HSE06+D3 predicts that hexagonal LiZnSb in P6_3mc has a theoretical least direct gap of 1.00 eV, a theoretical band gap with spin-orbit coupling of 0.67 eV, a density of 5.64 g/cm³ and an energy above competing phases of -68 meV/atom. In experiments on it, the density is 5.222 g/cm³ (GaGeLi type).
r2SCAN+rVV10 predicts that hexagonal Rb6CdO4 in P6_3mc has a density of 4.75 g/cm³, an energy above competing phases of -44 meV/atom and a cohesive energy of 2.85 eV/atom.
r²SCAN predicts that tetragonal Fe6Ga2B in P4/mmm has a density of 7.63 g/cm³, an energy above competing phases of 146 meV/atom, a cohesive energy of 4.45 eV/atom and a states at Fermi level of 0.61 per eV per atom.
r2SCAN+rVV10 predicts that orthorhombic Zn4Si2O7(OH)2·H2O in Imm2 has an energy of formation of -1.9 eV/atom. As measured, it has a formation enthalpy of -3865 kJ/mol for Zn4Si2H4O10 (298.15 K, melt solution calorimetry).
GGA-PBEsol gives rhombohedral Ti6GaC in R-3 a shear modulus of 56 GPa and a Young's modulus of 147 GPa.
HSE06 predicts that monoclinic Ba2(O2)F2 in C2/m has a theoretical band gap of 5.1 eV.
the RPA on formation and cohesion (on r2SCAN's orbitals) predicts that CaFeO2 in P-421m has a cohesive energy by the RPA of 4.96 eV per atom.
r²SCAN gives tetragonal Ta5Ga3 in I4/mcm an energy of formation of -0.3 eV/atom. Measurements on Ta5Ga3 (I4/mcm) find a formation enthalpy of -226.4 kJ/mol (powder, direct synthesis calorimetry at 1373 K).
r²SCAN gives L21 Co2ZrAl (110) a surface energy of 2.2 J/m2.
the study of doping limits (r2SCAN, against HSE06's band edges) predicts that ZnIn2SnO6 in R3 has a n-type doping limit below the conduction-band bottom of -0.81 eV, a p-type doping limit above the valence-band top of 2.43 eV and a lower doping limit of -0.81 eV.
OFR2 predicts that orthorhombic Ca4Ag3Zn in Pmm2 has an energy of formation of -0.3 eV/atom.
r²SCAN gives the (001) surface of Ta2CN in P4/mmm an adsorption energy of whole NH3 in r2SCAN of -1.07 eV.
r2SCAN+rVV10 gives monoclinic Li2SnSe3 (100) in Cc a surface energy of 0.4 J/m2.
G0W0@r2SCAN (with r2SCAN's spin-orbit coupling added) predicts that tetragonal MgZnSn2As4 in I-4 has a theoretical least direct gap by G0W0 with spin-orbit coupling of 0.95 eV and a theoretical excess of the least direct gap over the band gap by G0W0 with spin-orbit coupling of 0.00 eV.
r²SCAN gives orthorhombic Cs2WO4 in Pnma a shear modulus of 6 GPa and a Young's modulus of 17 GPa.
r2SCAN+rVV10, against HSE06's band edges gives Ni on Al's site in AgMg2AlTe4 in I-42m a defect's donor level, below the conduction-band bottom of 2.51 eV, a defect's acceptor level, above the valence-band top of 0.95 eV and a defect's deepest level, from the nearer band edge of 0.95 eV.
r2SCAN+rVV10 predicts that HfSnO3 in Amm2 has a density of 8.14 g/cm³, an energy above competing phases of 182 meV/atom and a cohesive energy of 6.46 eV/atom.
G0W0@HSE06 predicts that triclinic In5SnSb3Te in P1 (start: HSE06) has a least direct gap by G0W0 from HSE06 of 0.27 eV and an excess of the least direct gap over the band gap by G0W0 from HSE06 of 0.00 eV.
HSE06+D3 gives tetragonal MgCdZn2Te4 in I-42m a theoretical band gap of 2.4 eV.
HSE06 predicts that monoclinic BaS2 in C2/c has a theoretical least direct gap of 2.73 eV and a theoretical band gap with spin-orbit coupling of 2.70 eV. Experimentally, BaS2 (C2/c) has an optical gap of 2.7 eV (give or take 0.1, taken as an indirect gap, at room temperature, from a Tauc plot of transmittance, on a polycrystalline film).
optB86b-vdW gives orthorhombic ScSCl in Pmmn a density of 2.72 g/cm³ and an energy above competing phases of -1 meV/atom.
r²SCAN gives the (103) surface of YFe2Ge2 in I4/mmm (remark: on (103), O next to Y, H to Ge and Y) a barrier to splitting adsorbed H2O in r2SCAN of 0.74 eV, an energy of H2O's fragments side by side in r2SCAN of -0.70 eV and a transition-state energy for splitting H2O in r2SCAN of -0.089 eV.
r2SCAN+rVV10 predicts that a neutral Te vacancy in RbAg3Te2 in C2/m (Te-rich) has a defect formation energy of 1.7 eV.
r²SCAN predicts that triclinic Sr3Al3N5 in P-1 has a net moment of 0.0 μB/atom.
r2SCAN+rVV10 predicts that a neutral gallium vacancy defect (Vac(Ga)) in chalcopyrite LiGaTe2 in I-42d (gallium chemical potential at its upper limit) has a defect formation energy of 3.2 eV.
HSE06 gives rhombohedral Sr3Ga2O6 in R-3c a theoretical band gap of 4.6 eV.
r²SCAN predicts that tetragonal HfTi2Al5 in I4/mmm has a volume of 16 Å³/atom.
HSE06, as a correction to r2SCAN+rVV10 gives monoclinic CuInTeS (010) in Cc an ionisation energy by HSE06 of 5.40 eV and an electron affinity by HSE06 at the most stable face of 4.14 eV.
r²SCAN gives orthorhombic MgTi3N4 in Cmmm a density of 4.87 g/cm³, an energy above competing phases of -2 meV/atom, a cohesive energy of 6.13 eV/atom and a states at Fermi level of 0.31 per eV per atom.
DD-r2SCANH with spin-orbit coupling gives cubic Sn6SiO8 in F-43m an excess of the least direct gap over the band gap by DD-r2SCANH of 0.34 eV.
an optimally tuned hybrid (PBE-based) gives Aurivillius-phase CaBi2Ta2O9 in Cmc2_1 a tuned share of exact exchange at short range of 26.1 % and a spread of the Wannier function that it's tuned on of 1.14 Å².
r²SCAN gives orthorhombic C6H5N3 (120) in Pna2_1 a surface energy of 0.1 J/m2.